First-principles data

We ran DFT-PBE on SiC (P63/mmc) and found that its formation energy is 0.51 eV/atom. Experimentally, SiC (F-43m) has a formation enthalpy of -73.1 kJ/mol (give or take 0.033, at 298 K). We ran DFT-r2SCAN on SnGeSiO6 (P2) and found that its formation energy is -2.05 eV/atom.